First-principles data

When fcc Cu is calculated with DFT-PBE, the density of states within about 0.2 eV of the Fermi energy is 0.293 states/eV per atom, the average electron speed at the Fermi level is 11.27 10⁵ m/s, the ħω_p (directional average) is 9.109 eV and the mean ρ0 × λ over crystal directions is 6.725 10⁻¹⁶ Ω m². Experiment gives it a plasma energy of 8.8 eV (Drude fit to optical data).
When 2H-SiC (external pressure of 6 GPa) is calculated with DFT-PBEsol, the lowest zone-center optical phonon frequency (negative if imaginary) is 250.8 cm-1, the lattice thermal conductivity at 300 K, averaged over x, y and z is 605.0 W/(m·K), the in-plane (⊥ c) lattice thermal conductivity at 300 K is 634.4 W/(m·K), the κph ∥ c at 300 K is 546.2 W/(m·K) and the average lattice thermal conductivity of the isotopically pure crystal at 300 K is 694.4 W/(m·K). As measured, SiC (6H, P63mc) at ambient pressure has a thermal conductivity of 273 W/(m K) (single crystal, along c, 300 K, semi-insulating). As measured, SiC (hexagonal (listed as wurtzite), P63mc) at ambient pressure has a thermal conductivity of 4.9 W/(cm K), or 490 W/(m K). As measured, SiC (hexagonal α, P63mc) at ambient pressure has a thermal conductivity of 490 W/(m K) (single crystal, in the basal plane, 298 K).
We ran PET-OMAD-S (machine-learned potential) on β-MoB (space group Cmcm) and found that its average volume per atom is 10.2 Å³/atom. In the lab, MoB (I41/amd) shows a volume of 10.23 Å³/atom (diffraction).
We ran GFN1-xTB (tight binding) on zinc-blende BeSe (space group F-43m) (-0.75% uniaxial strain along [111]) and found that its elastic strain energy is 0.589 meV per atom and its uniaxial tensile stress (negative in compression) is -1.504 GPa.